Simulation summary

SevenNet-l3i5 (machine-learned potential) gives Hf2Cr3CN4 (R-3m) a wavenumber of the lowest-lying optical phonon at the Brillouin zone centre (negative if imaginary) of -222.6 cm^-1.
PET-OMat-S (machine-learned potential) gives ZrSnSe$_{4}$ (Cmmm) a wavenumber of the lowest-lying optical phonon at the Brillouin zone centre (negative if imaginary) of -46.27 cm^-1.
PBEsol+D3(BJ) predicts that trigonal Se (P3221) (+1.6% biaxial strain in the (10-10) plane) has a wavenumber of the lowest-lying optical phonon at the Brillouin zone centre (negative if imaginary) of 123.8 cm^-1.
SevenNet-0 (machine-learned potential) gives MgAl$_{2}$ZrO$_{6}$ (Imm2) a wavenumber of the lowest-lying optical phonon at the Brillouin zone centre (negative if imaginary) of -93.47 cm^-1.
MACE-MPA-0 (machine-learned potential) predicts that VNb$_{2}$CN$_{2}$ (I4mm) has a wavenumber of the lowest-lying optical phonon at the Brillouin zone centre (negative if imaginary) of 77.02 cm^-1.
DFT (PBE) gives ordered W$_{0.5}$Mo$_{0.5}$ (Cmme) (under biaxial strain of +2% in the (010) plane) a wavenumber of the lowest-lying optical phonon at the Brillouin zone centre (negative if imaginary) of 90.63 cm^-1.
DFT (PBE) predicts that Ag$_{2}$InSn (Cmmm) has a wavenumber of the lowest-lying optical phonon at the Brillouin zone centre (negative if imaginary) of 26.54 cm^-1.
PBEsol+D3(BJ)-ATM gives YAlO$_{3}$ (I4/mcm) a wavenumber of the lowest-lying optical phonon at the Brillouin zone centre (negative if imaginary) of -167.2 cm^-1.
GFN1-xTB (tight binding) gives In$_{6}$P$_{5}$As (P3m1) a wavenumber of the lowest-lying optical phonon at the Brillouin zone centre (negative if imaginary) of 25.58 cm^-1.
MACE-MPA-0 (machine-learned potential) gives KLaZr$_{2}$O$_{6}$ (Amm2) a wavenumber of the lowest-lying optical phonon at the Brillouin zone centre (negative if imaginary) of -34.86 cm^-1.
DFT (PBEsol) predicts that ordered Ga$_{0.5}$Al$_{0.5}$N (R3m) has a wavenumber of the lowest-lying optical phonon at the Brillouin zone centre (negative if imaginary) of 176.0 cm^-1 and a one-third of the trace of the high-frequency dielectric tensor of 5.183. Experimentally, Ga0.5Al0.5N (alloy, P63mc) has an electronic permittivity of 4.4 (film, in the basal plane, infrared ellipsometry).
PET-OMat-S (machine-learned potential) predicts that CsCl-type RuSi (Pm$\bar{3}$m) (under biaxial strain of -1% in the (001) plane) has a wavenumber of the lowest-lying optical phonon at the Brillouin zone centre (negative if imaginary) of 242.3 cm^-1.
SevenNet-l3i5 (machine-learned potential) predicts that a 2D sheet of Bi$_{2}$Te$_{3}$ has a wavenumber of the lowest-lying optical phonon at the Brillouin zone centre (negative if imaginary) of 29.29 cm^-1.
DFT (PBE) gives a sheet of MoReS4 a wavenumber of the lowest-lying optical phonon at the Brillouin zone centre (negative if imaginary) of 109.1 cm^-1.
PET-OMat-S (machine-learned potential) predicts that CrNbS4 (Cmmm) has a wavenumber of the lowest-lying optical phonon at the Brillouin zone centre (negative if imaginary) of 35.04 cm^-1.
r2SCAN meta-GGA gives LaAu$_{2}$ (P6/mmm) (remark: doubtful) a wavenumber of the lowest-lying optical phonon at the Brillouin zone centre (negative if imaginary) of 48.80 cm^-1.
DFT (PBE) predicts that CuAu-ordered GaSb$_{0.5}$As$_{0.5}$ (P$\bar{4}$m2) (under biaxial strain of -1.6% in the (110) plane) has a wavenumber of the lowest-lying optical phonon at the Brillouin zone centre (negative if imaginary) of 57.68 cm^-1.
DFT (PBE) predicts that ordered Sn$_{0.5}$Ge$_{0.5}$O$_{2}$ (F$\bar{4}$3m) (at the lattice parameters of TiGeO$_{4}$) has a wavenumber of the lowest-lying optical phonon at the Brillouin zone centre (negative if imaginary) of -211.9 cm^-1 and a one-third of the trace of the high-frequency dielectric tensor of 2.359.
rev-vdW-DF2 gives CdCl2-type CoCl$_{2}$ (R$\bar{3}$m) a wavenumber of the lowest-lying optical phonon at the Brillouin zone centre (negative if imaginary) of 158.3 cm^-1.
SevenNet-0 (machine-learned potential) gives RuCoAgAl (F$\bar{4}$3m) a wavenumber of the lowest-lying optical phonon at the Brillouin zone centre (negative if imaginary) of 82.22 cm^-1.
DFT (PBE) predicts that NaCl-type ScBi (+0.5% [111] uniaxial strain) has a wavenumber of the lowest-lying optical phonon at the Brillouin zone centre (negative if imaginary) of 179.5 cm^-1.
PBE+D3(BJ) predicts that ordered W$_{0.5}$Mo$_{0.5}$S$_{2}$ (P$\bar{6}$m2) (under biaxial strain of -1% in the (0001) plane) has a wavenumber of the lowest-lying optical phonon at the Brillouin zone centre (negative if imaginary) of 34.15 cm^-1.
DFT (PBEsol) predicts that ordered Mg$_{0.5}$Cd$_{0.5}$Te (P3m1) (under biaxial strain of -1.5% in the (0001) plane) has a wavenumber of the lowest-lying optical phonon at the Brillouin zone centre (negative if imaginary) of 30.76 cm^-1 and a one-third of the trace of the high-frequency dielectric tensor of 6.910.
PET-OMat-S (machine-learned potential) predicts that MnFeCo$_{2}$Ni$_{4}$ (Pmm2) has a wavenumber of the lowest-lying optical phonon at the Brillouin zone centre (negative if imaginary) of 147.9 cm^-1.